DFT results

- K5Cl3Br2 [R-3m]: PET-OMAD-S (machine-learned potential) volume 32 Å³/atom
- Sc$_3$BN$_4$ [P2$_1$/m]: r²SCAN mean bond length between the B site and its 6 nearest neighbours 2.084 Å
- V$_2$WMoTe$_8$ [P-6m2]: HSE net magnetization 0.2 Bohr magnetons per atom
- InGa$_3$As$_4$ [Cm]: GGA-PBEsol (remark: doubtful) Debye temperature (elastic) 295.0 K
- half-Heusler ZrCoBi, -1% uniaxial strain along [001]: GW (G₀W₀@PBEsol) computed direct gap E$_g$,dir 1.822 eV
- Sb$_6$SeTe$_8$ [Cm], +2.4% shear strain between [010] and [001]: PET-OMat-S+D3(BJ) (machine-learned potential) energy difference ΔE with respect to the unstrained lattice 1.864 meV/atom, τ 0.797 GPa
- 21R-SiC, -0.8% biaxial strain in the (0001) plane: vdW-DF-C09 harmonic average of the effective mass of holes over crystal directions 0.734 m₀; vs lab value: unstrained SiC (6H, P63mc): hole mass 1 m_e (single overall value)
- WTiTe$_4$, two-dimensional (2D) nanosheet: GGA-PBEsol E$_{vac}$ − E$_F$ 4.9 eV
- Na$_6$SbBi [P-6m2]: DFT-LDA bulk modulus B 20 GPa
- BaSrZr2O6 [Fm-3m]: optB88-vdW volume 15 Å³/atom
- Ta$_2$WMoS$_8$ [Pmm2], -3% biaxial strain in the (010) plane: r2SCAN+D3(BJ) volume 18 Å³/atom
- SnO, two-dimensional (2D) nanosheet: GGA-PBEsol electron affinity (EA) 2.5 eV
- CdF$_2$, two-dimensional (2D) nanosheet, +3% biaxial strain in its plane: r²SCAN average in-plane stress (tensile positive) 1.769 N/m
- BaCaTi2O6 [I-42m]: PBE0 computed energy gap 4.2 eV
- AgCuPtSn [F-43m]: PET-OMat-S (machine-learned potential) volume 17 Å³/atom
- CuTe$_2$Br, two-dimensional (2D) nanosheet: HSE electron affinity (EA) 4.0 eV
- KLaSn2O6 [P4/mmm]: MACE-MPA-0 (machine-learned potential) bulk modulus B 148 GPa
- Sn$_2$GeSi$_5$ [Pm], +3% biaxial strain in the (100) plane: SevenNet-l3i5 (machine-learned potential) energy difference ΔE with respect to the unstrained lattice 16.19 meV/atom, average in-plane stress (tensile positive) 3.477 GPa
- V$_3$In$_2$N [P4$_1$32]: GGA-PBEsol volume 14 Å³/atom
- Gd3PbVO8 [Cmcm]: PBE+U unit cell dimension a 5.746 Å, b lattice parameter 17.95 Å, unit-cell parameter c 7.612 Å
- ScInGa$_2$O$_6$ [P3m1], at 6 GPa: GGA-PBEsol unit cell dimension a 3.284 Å, unit-cell parameter c 12.00 Å, crystal density 5.855 g cm⁻³, mean nearest-neighbour distance 1.993 Å, shortest In–neighbor distance in the first coordination shell 2.168 Å, longest In–X distance (X = first-shell neighbor) 2.178 Å
- Sr$_2$AsF [P4/mmm]: GGA-PBEsol (remark: doubtful) second-order elastic constant C$_{44}$ 19.74 GPa, Poisson's ratio (Voigt–Reuss–Hill average) 0.230, isotropic aggregate V$_P$ 4.512 km/s, S-wave velocity of the polycrystalline material 2.672 km/s, Debye temperature (elastic) 299.5 K
- WMoTe$_4$ [P-6m2], +3% biaxial strain in the (0001) plane: rev-vdW-DF2 lowest optical-branch frequency at the BZ center (negative for an imaginary mode) 23.45 cm^-1
- MgHgZnS$_3$ [P3m1], -0.8% biaxial strain in the (0001) plane: GW (G₀W₀@PBE) computed energy gap 1.6 eV
- cubic SrHfO$_3$, +1.6% uniaxial strain along [110]: optB88-vdW computed energy gap 3.8 eV; vs lab value: unstrained SrHfO3 (cubic perovskite, Pm-3m): band gap 6.1 eV
- CrTiCN [Cm], at 3 GPa: GGA-PBEsol volume 9 Å³/atom
- Al4TeSe2S, sheet, +1.5% biaxial strain in its plane: DFT-LDA (remark: without LO-TO splitting) ω$_{max}$(Γ) 455 cm^-1
- rhombohedral AgBiSe$_2$, +3.6% uniaxial strain along [11-20]: GGA-PBEsol unit cell dimension a 4.143 Å, unit-cell parameter c 18.93 Å, crystal density 8.228 g cm⁻³, mean nearest-neighbour distance 2.815 Å, shortest Se–neighbor distance in the first coordination shell 2.772 Å, longest Se–X distance (X = first-shell neighbor) 2.967 Å; vs lab value: unstrained AgBiSe2 (R-3m): a = 4.165, c = 19.793 Å (diffraction); unstrained AgBiSe2 (room-temperature phase, hexagonal, P-3m1): density 7.94 g/cm³ (298 K, X-ray)
- In5GaSb6 [P3m1]: PET-OMat-S (machine-learned potential) G$_{VRH}$ 19.05 GPa, VRH-averaged elastic modulus E 49.18 GPa, second-order elastic constant C$_{11}$ 65.01 GPa, second-order elastic constant C$_{12}$ 28.76 GPa, second-order elastic constant C$_{13}$ 21.54 GPa, second-order elastic constant C$_{33}$ 79.46 GPa
- defect chalcopyrite ZnGa2Se4 [I-4], -1% biaxial strain in the (001) plane: PET-OMat-S (machine-learned potential) volume 25 Å³/atom
- Sn$_3$N$_4$ [Fd-3m], at 20 GPa: MACE-MPA-0 (machine-learned potential) volume 12 Å³/atom
- ScAlO$_3$ [C2/m], +1.5% biaxial strain in the (001) plane: rigid-ion Morse (force field) energy difference ΔE with respect to the unstrained lattice 5.118 meV/atom, average in-plane stress (tensile positive) 5.087 GPa